Q: What does r²SCAN give for Au$_{2}$KCs$_{3}$AsP in Pm ((001) plane strained biaxially by +2%, remaining dimensions unchanged) (remark: doubtful)?
A: The static dielectric constant κ is 15.

Q: What does r2SCAN+rVV10 give for Al$_{2}$Mg$_{2}$Te$_{4}$Se in P$\bar{3}$m1 (under uniaxial strain of +1% in the [1$\bar{1}$00] direction)?
A: The calculated band-gap energy is 1.1 eV.

Task: estimate the vdW-DF-cx result for MoZrSe$_{3}$Te in P3m1.
Answer: near-Fermi-level density of states (DOS, window half-width ≈ 0.2 eV) 0.484 states/eV per atom

Q: What does GGA-PBEsol give for Cu$_{2}$ThSr$_{2}$S$_{5}$ in C2/m (remark: doubtful)?
A: The average ε$_{∞}$ is 7.421 and the n$_{∞}$ (orientational average) is 2.724.

Task: estimate the LDA result for MoMgN$_{2}$ in P6$_{3}$/mmc ((10$\bar{1}$0) biaxial strain, ε = -4.5%).
Answer: calculated band-gap energy 0.6 eV

Task: estimate the r²SCAN result for Cu$_{5}$Pt in P4/mmm.
Answer: phonon-induced electrical resistivity parallel to the basal plane at 300 K 3.449 μΩ·cm, ρ$_{ph}$(300 K) along c 3.306 μΩ·cm, λ$_{e}$-ph 0.163 and electron mean free path at 300 K 26.75 nm

Task: estimate the vdW-DF-cx result for CdMg$_{3}$B$_{8}$ in P6/mmm (remark: doubtful: it includes the strain energy of another functional's geometry).
Answer: E$_{f}$ 0.0 eV/atom

Task: estimate the AM05 result for Ni$_{4}$CoFeTa$_{2}$ in Cmmm (remark: doubtful: it includes the strain energy of another functional's geometry).
Answer: E$_{mix}$ (ref. TaCoNi$_{2}$ and TaFeNi$_{2}$, both I4/mmm) 5.977 meV/atom

Task: estimate the vdW-DF-C09 result for AlB$_{3}$N$_{4}$ in Cm (ε = +1.6% along [100], all other strain components zero).
Answer: strain energy 1.346 meV/atom and σ (uniaxial, tension positive) 3.111 GPa

Q: What does WC give for YBa in P6$_{3}$/mmc (remark: doubtful)?
A: The average electron speed at the Fermi level is 2.495 10⁵ m/s.

Q: What does r²SCAN give for AlGa$_{2}$ScN$_{4}$ in P$\bar{4}$m2 ((110) plane strained biaxially by -3%, remaining dimensions unchanged)?
A: The strain energy is 29.16 meV/atom and the ⟨σ$_{∥}$⟩ (tension positive) is -13.57 GPa.

Q: What does PET-OMat-S (machine-learned potential) give for NiCoGeSi in Pmn2$_{1}$?
A: The E$_{f}$ is -0.4 eV/atom.

Q: What does PBEsol+SOC give for wolframite-type nickel(II) molybdate (under uniaxial strain of +2.4% in the [100] direction) (remark: not the ground state)?
A: The net spin moment is 0.3 μB/atom.

Task: estimate the WC result for ZrSi2 in Cmcm (-3% biaxial strain in the (001) plane).
Answer: mean atomic volume 16 Å³ per atom
In experiments on unstrained ZrSi2 (Cmcm), the volume is 16.79 Å³/atom (diffraction).

Q: What does GGA-PBEsol give for Rb2MnCl4 in I4/mmm?
A: The mean atomic volume is 28 Å³ per atom.
As measured, Rb2MnCl4 (I4/mmm) has a volume of 29.40 Å³/atom (diffraction).

Q: What does GGA-PBEsol give for roquesite (copper indium disulfide)?
A: The lattice parameter along the a axis is 5.484 Å, the length of lattice vector c is 11.05 Å, the density is 4.845 g cm⁻³, the average nearest-neighbor distance is 2.334 Å and the mean nearest-neighbour (NN) distance of copper for a coordination number of 4 is 2.284 Å.
In experiments on it, a = 5.528, c = 11.08 Å (chalcopyrite, 298 K) and the density is 4.75 g/cm³ (chalcopyrite).

Task: estimate the r2SCAN+rVV10 result for ZnBaGe in P6$_{3}$/mmc (remark: doubtful: it includes the strain energy of another functional's geometry).
Answer: E$_{f}$ -0.6 eV/atom

Task: estimate the r²SCAN result for Al$_{3}$GaPAs$_{3}$ in Amm2 ((001) biaxial strain, ε = +1.5%).
Answer: mean atomic volume 23 Å³ per atom

Task: estimate the GGA-PBEsol result for AlW in Fd$\bar{3}$m.
Answer: near-Fermi-level density of states (DOS, window half-width ≈ 0.4 eV) 0.338 states/eV per atom, Drude ħω_p (rms average over x, y and z) 3.131 eV, ρ$_{0λ}$ averaged over transport directions 27.17 10⁻¹⁶ Ω m² and total energy with respect to the P4/nmm structure 67.80 meV/atom

Q: What does GGA-PBEsol give for SrBaPCl in R3m?
A: The stiffness matrix element C33 is 42.31 GPa, the stiffness matrix element C44 is 19.11 GPa, the Poisson's ratio (Voigt–Reuss–Hill average) is 0.261, the longitudinal sound speed in the polycrystalline material is 3.839 km s⁻¹, the aggregate shear-wave velocity V$_{S}$ is 2.185 km s⁻¹ and the elastic-constant Debye temperature T$_{D}$ is 229.1 K.

Task: estimate the MS2 result for Ru$_{2}$GeSi in Fm$\bar{3}$m.
Answer: E$_{f}$ -0.5 eV/atom

Q: What does r²SCAN give for CaSrCs$_{2}$I$_{2}$Br$_{4}$ in I4/mmm?
A: The conduction-band effective mass is 0.35 mₑ.

Task: estimate the r²SCAN result for fluorite-type strontium dichloride in Fm$\bar{3}$m ((111) biaxial strain, ε = -1.2%).
Answer: lattice parameter along the a axis 6.973 Å, density 3.106 g cm⁻³, average nearest-neighbor distance 3.007 Å, smallest first-neighbour distance of chlorine 3.007 Å, maximum distance from Cl to its first-shell neighbors 3.057 Å and relative change in the (111) interplanar spacing 1.519 %
Experimentally, unstrained SrCl2 (C1 (fluorite or antifluorite type), Fm-3m) has a = 6.98 Å. Experimentally, unstrained SrCl2 (fluorite, Fm-3m) has a density of 3.052 g/cm³ (300 K, X-ray).

Task: estimate the PET-OMAD-S (machine-learned potential) result for Cs4AuBr3 in Cmmm.
Answer: mean atomic volume 46 Å³ per atom